Calculated properties

When CdCoCsH6 (P312, trigonal) (at 12 gigapascals) is calculated with hybrid DFT (HSE06), the a is 4.516 Å, the c-axis length is 5.609 Å, the ρ is 5.200 g cm⁻³, the mean distance to the closest neighbouring atom is 1.665 Å, the min. H–1NN distance is 1.501 Å and the longest center-to-vertex distance in the H coordination polyhedron is 1.501 Å.
When Ni5Pu (P6/mmm, hexagonal) is calculated with DFT (PBEsol), the a is 4.795 Å, the c-axis length is 3.897 Å, the ρ is 11.50 g cm⁻³ and the mean distance to the closest neighbouring atom is 2.453 Å. Experiment gives it a = 4.87, c = 3.97 Å (CaZn5 type) and a density of 10.8 g/cm³ (CaZn5 type, X-ray).
We ran hybrid DFT (HSE06) on ScInAl2N4 (Cmmm) (at 6 GPa) and found that its a is 6.088 Å, its cell length b is 8.620 Å, its c-axis length is 3.067 Å, its ρ is 5.566 g cm⁻³ and its mean distance to the closest neighbouring atom is 2.144 Å.
When Hg3SeTe2 (Cc, monoclinic) is calculated with DFT (r2SCAN), the a is 7.894 Å, the cell length b is 13.69 Å, the c-axis length is 7.893 Å, the ρ is 7.729 g cm⁻³, the mean distance to the closest neighbouring atom is 2.743 Å and the ∠(a, c) of the conventional cell is 109.4 deg.
When Ba3C3N3Rh (P6_3/m, hexagonal) is calculated with DFT (r2SCAN), the a is 9.265 Å, the c-axis length is 5.814 Å, the ρ is 4.556 g cm⁻³, the mean distance to the closest neighbouring atom is 1.756 Å, the min. Ba–1NN distance is 2.759 Å and the longest center-to-vertex distance in the Ba coordination polyhedron is 3.548 Å. As measured, it has a = 9.233, c = 5.816 Å (293 K, synchrotron powder diffraction).
We ran DFT (PBEsol) on Ga5Mn2 (P4/mbm, tetragonal) (at 6 gigapascals) and found that its a is 8.562 Å, its c-axis length is 2.619 Å, its ρ is 7.930 g cm⁻³, its mean distance to the closest neighbouring atom is 2.555 Å, its min. Ga–1NN distance is 2.524 Å and its longest center-to-vertex distance in the Ga coordination polyhedron is 2.804 Å. When Ga5Mn2 (P4/mbm) at ambient pressure is measured, a = 8.859, c = 2.709 Å (293 K, diffraction).
We ran DFT (r2SCAN) on Pt7Cu (Fm-3m) and found that its a is 7.812 Å, its ρ is 19.91 g cm⁻³, its mean distance to the closest neighbouring atom is 2.762 Å, its min. Pt–1NN distance is 2.762 Å and its longest center-to-vertex distance in the Pt coordination polyhedron is 2.762 Å. In experiments on it, a = 7.789 Å (diffraction) and the density is 19.958 g/cm³ (kitagohaite, Ca7Ge type, calculated from X-ray cell).
We ran hybrid DFT (HSE06) on In2O3 (Cmc2_1, orthorhombic) and found that its a is 11.17 Å, its cell length b is 6.244 Å, its c-axis length is 5.612 Å, its ρ is 4.709 g cm⁻³, its mean distance to the closest neighbouring atom is 2.003 Å and its min. O–1NN distance is 1.971 Å. Experimentally, In2O3 (cubic, Tl2O3 type, Ia-3) has a density of 7.143 g/cm³.
When Cr3MoNb2 (R-3m, rhombohedral) is calculated with DFT (r2SCAN), the a is 4.960 Å, the c-axis length is 12.35 Å, the ρ is 8.284 g cm⁻³ and the mean distance to the closest neighbouring atom is 2.627 Å.
We ran DFT (r2SCAN) on GeSiC (I-4m2) (+3% biaxial strain in the (001) plane) and found that its a is 3.484 Å, its c-axis length is 14.37 Å, its ρ is 4.292 g cm⁻³, its mean distance to the closest neighbouring atom is 2.066 Å, its min. C–1NN distance is 2.010 Å and its longest center-to-vertex distance in the C coordination polyhedron is 2.058 Å.
When CaMg5Se6 (C2/m, monoclinic) (biaxial ε∥ = +0.8%, (100) plane) is calculated with hybrid DFT (HSE06), the a is 6.766 Å, the cell length b is 11.86 Å, the c-axis length is 6.839 Å, the ρ is 4.083 g cm⁻³, the mean distance to the closest neighbouring atom is 2.711 Å and the min. Se–1NN distance is 2.667 Å.
When C6H12Se2 (P-1) (at 1.5 GPa) is calculated with HSE06+D3, the a is 4.277 Å, the cell length b is 9.232 Å, the c-axis length is 10.66 Å, the ρ is 2.122 g cm⁻³, the mean distance to the closest neighbouring atom is 1.183 Å and the min. C–1NN distance is 1.087 Å.
We ran HSE06+D3 on PdN2F14 (I4/m) and found that its a is 6.907 Å, its c-axis length is 9.297 Å, its ρ is 2.998 g cm⁻³, its mean distance to the closest neighbouring atom is 1.557 Å, its min. Pd–1NN distance is 1.907 Å and its longest center-to-vertex distance in the Pd coordination polyhedron is 1.912 Å.
We ran DFT (PBEsol) on CrLi2O4Rb (I-42m, tetragonal) (spin polarization neglected) and found that its a is 5.378 Å, its c-axis length is 7.202 Å, its ρ is 3.433 g cm⁻³ and its mean distance to the closest neighbouring atom is 1.928 Å.
We ran DFT (PBEsol) on MoRb4S4 (P-43m, cubic) and found that its a is 6.605 Å, its ρ is 3.261 g cm⁻³ and its mean distance to the closest neighbouring atom is 2.752 Å.
When C22H12S2 (P2_1, monoclinic) (at 4 gigapascals) is calculated with r2SCAN+D3(BJ), the a is 5.860 Å, the cell length b is 6.739 Å, the c-axis length is 15.72 Å, the ρ is 1.823 g cm⁻³, the mean distance to the closest neighbouring atom is 1.201 Å and the min. C–1NN distance is 1.078 Å. Experiment gives C22H12S2 (P21) a = 6.187, b = 7.662, c = 16.21 Å (single crystal, 293 K, single-crystal X-ray diffraction, on the paper's own axes).
We ran DFT (r2SCAN) on YIr2Si2 (P4/nmm) (-2.4% uniaxial strain along [001]) and found that its a is 4.147 Å, its c-axis length is 9.590 Å, its ρ is 10.66 g cm⁻³, its mean distance to the closest neighbouring atom is 2.522 Å, its min. Si–1NN distance is 2.327 Å and its longest center-to-vertex distance in the Si coordination polyhedron is 2.422 Å. As measured, unstrained YIr2Si2 (P4/nmm) has a = 4.072, c = 9.72 Å (293 K, diffraction).
When AlCa4Ni4 (C2/m, monoclinic) (biaxial ε∥ = +0.75%, (010) plane) is calculated with DFT (r2SCAN), the a is 10.67 Å, the cell length b is 4.084 Å, the c-axis length is 8.962 Å, the ρ is 3.778 g cm⁻³, the mean distance to the closest neighbouring atom is 2.592 Å and the min. Ni–1NN distance is 2.316 Å.
When GaIn4AsSb4 (R3m) (+0.5% uniaxial strain along [0001]) is calculated with DFT (r2SCAN), the a is 4.520 Å, the c-axis length is 55.74 Å, the ρ is 5.511 g cm⁻³, the mean distance to the closest neighbouring atom is 2.748 Å, the min. In–1NN distance is 2.655 Å and the longest center-to-vertex distance in the In coordination polyhedron is 2.836 Å.
We ran HSE06+D3 on C3H7PO2 (P-1, triclinic) (at 4 gigapascals) and found that its a is 5.314 Å, its cell length b is 6.078 Å, its c-axis length is 7.257 Å, its ρ is 1.634 g cm⁻³, its mean distance to the closest neighbouring atom is 1.198 Å and its min. H–1NN distance is 1.084 Å.
We ran DFT (r2SCAN) on MnPt3Si4Y2 (P-4m2, tetragonal) and found that its a is 4.105 Å, its c-axis length is 9.884 Å, its ρ is 9.274 g cm⁻³ and its mean distance to the closest neighbouring atom is 2.553 Å.
We ran DFT (r2SCAN) on Y8C2BiSb3 (Amm2) and found that its a is 6.786 Å, its cell length b is 6.787 Å, its c-axis length is 15.78 Å, its ρ is 5.983 g cm⁻³ and its mean distance to the closest neighbouring atom is 2.640 Å.
We ran DFT (r2SCAN) on CoGa2Zr (Cmcm, orthorhombic) and found that its a is 4.019 Å, its cell length b is 9.485 Å, its c-axis length is 6.373 Å, its ρ is 7.918 g cm⁻³ and its mean distance to the closest neighbouring atom is 2.485 Å.
We ran hybrid DFT (HSE06) on alpha-Al4C4Si (+2% uniaxial strain parallel to [0001]) and found that its a is 3.262 Å, its c-axis length is 22.11 Å, its ρ is 3.000 g cm⁻³, its mean distance to the closest neighbouring atom is 1.950 Å, its min. Al–1NN distance is 1.915 Å and its longest center-to-vertex distance in the Al coordination polyhedron is 2.237 Å. In the lab, unstrained Al4C4Si (hexagonal, P63mc) shows a density of 3.03 g/cm³. In the lab, unstrained Al4C4Si (hexagonal, P63mc) shows a = 3.28, c = 21.7 Å (X-ray diffraction).